At the r2SCAN level, delafossite CuGaO2 (R-3m) shows a volume of 10.9 Å³/atom. When it is measured, the volume is 11.32 Å³/atom (diffraction). At the PET-OMat-S (machine-learned potential) level, HfZrN2 (P4/mmm) shows a volume of 11.9 Å³/atom. At the PBEsol level, CoNiSi4 (P4/mmm) shows a formation energy of -0.56 eV/atom. At the r2SCAN+D3(BJ)-ATM level, In2SeS (Pmn21) shows a formation energy of -0.70 eV/atom.